Simulation summary

Q: What does DFT-LDA give for zirconium titanium silicide (ZrTiSi) [P4/nmm]?
A: The DOS within ~0.2 eV of EF is 0.685 states/eV per atom.

Task: estimate the GGA-PBEsol result for GaVO4 [Pnc2].
Answer: static k value 28

Task: estimate the GGA-PBEsol result for BYNO [Fm-3m] (under biaxial strain of +0.8% in the (001) plane).
Answer: mean atomic volume 15 Å³ per atom
When unstrained Ba2YNbO6 (Fm-3m) is measured, the volume is 14.99 Å³/atom (diffraction).

Task: estimate the TPSSh result for francium potassium gallium chloride (Fr2KGaCl6) [Fm-3m].
Answer: calculated direct band gap 4.489 eV and median photon energy hν for optical transitions 11.05 eV

Task: estimate the PET-OMat-S (machine-learned potential) result for Sc3Ag2In [P4/mmm].
Answer: mean atomic volume 21 Å³ per atom

Task: estimate the PET-OMat-S (machine-learned potential) result for IrNi4 intermetallic [Immm].
Answer: formation energy per atom 0.0 eV per atom

Task: estimate the HSEsol+SOC result for CaSeF [C2/m] (remark: without LO-TO splitting).
Answer: highest-frequency Γ mode without LO–TO splitting 358 cm-1

Q: What does PET-OMat-S (machine-learned potential) give for ScCoTiSi2 [C2/m]?
A: The formation energy per atom is -0.8 eV per atom.

Task: estimate the r²SCAN result for strontium nickel copper silicide (SrNiCuSi) [P6_3mc] (+1.6% [11-20] uniaxial strain, lateral dimensions fixed).
Answer: calculated band gap 0.0 eV

Task: estimate the r²SCAN result for barium silver germanide (BaAg2Ge2) [I4/mmm] (+2.4% [100] uniaxial strain, lateral dimensions fixed).
Answer: mean nearest-neighbour (NN) spacing 2.801 Å, shortest center-to-vertex distance in the Ge coordination polyhedron 2.518 Å and d_max from Ge to its first coordination shell 2.765 Å

Q: What does r²SCAN give for SrCu2O3 [Cmmm] (+2.4% shear strain between [001] and [010])?
A: The DOS within ~0.2 eV of EF is 0.309 states/eV per atom, the E_strain is 0.486 meV atom⁻¹ and the shear stress is 0.474 GPa.

Task: estimate the MS2 result for barium calcium lead oxide (Ba3CaPb2O8) [P-3m1] (remark: doubtful: it includes the strain energy of another functional's geometry).
Answer: formation energy per atom -2.0 eV per atom

Q: What does r²SCAN give for MnIrCoSn intermetallic [F-43m]?
A: The bulk elastic modulus is 182 GPa.

Q: What does EAM (force field) give for Co2Pt3Cu2 intermetallic [R3m]?
A: The Voigt–Reuss–Hill shear modulus is 54.33 GPa, the modulus of elasticity (Hill average) is 148.4 GPa, the elastic stiffness coefficient c11 is 278.3 GPa, the elastic stiffness coefficient c12 is 151.8 GPa, the elastic stiffness coefficient c13 is 127.9 GPa and the elastic stiffness coefficient c33 is 284.5 GPa.

Q: What does HSE03 give for PtRu2NiGe4 [Pm]?
A: The calculated band gap is 0.0 eV.

Task: estimate the DFT-LDA result for Sn2Ge5S7 [R-3m].
Answer: mean atomic volume 20 Å³ per atom

Task: estimate the PET-MAD-S 1.6 (machine-learned potential) result for ZrTiGe [P-62m] (at 5 GPa).
Answer: mean atomic volume 18 Å³ per atom

Task: estimate the MS2 result for HfNb3Mo3Al intermetallic [R3] (remark: doubtful: the average over energy may be far from the value at the Fermi level itself, and can even change the other way).
Answer: DOS within ~0.2 eV of EF 0.609 states/eV per atom

Task: estimate the PET-OMat-S (machine-learned potential) result for potassium thallium bismuth hydride (KTlBiH) [P3m1].
Answer: elastic stiffness coefficient c44 8.94 GPa, Poisson's ratio (Voigt–Reuss–Hill average) 0.205, longitudinal sound speed in the polycrystalline material 2.047 km s⁻¹, vt (polycrystal) 1.246 km s⁻¹ and Debye temperature from elastic constants 128.9 K

Task: estimate the HSE12s result for Ag3Sn2 intermetallic [C2/m].
Answer: mean atomic volume 22 Å³ per atom

Task: estimate the MACE-MPA-0 (machine-learned potential) result for Sc2InGa2N5 [R3m] (at 1.5 GPa).
Answer: mean atomic volume 11 Å³ per atom

Task: estimate the GGA-PBEsol result for potassium lithium iridium hydride (KLi2IrH6) [P-3m1].
Answer: lowest optical phonon frequency at Γ (imaginary shown as negative) -338.5 cm-1, average ε∞ 3.087, long-wavelength refractive index n∞ averaged over polarisation directions 1.757 and optical anisotropy Δn (ne − no) -0.174

Q: What does HSE06+D3(BJ) give for P2S7 [P-1]?
A: The calculated direct band gap is 2.896 eV.

Q: What does DFT-LDA give for magnesium cadmium selenide (MgCd5Se6) [R3] (remark: doubtful: it includes the strain energy of another functional's geometry)?
A: The formation energy per atom is -0.6 eV per atom.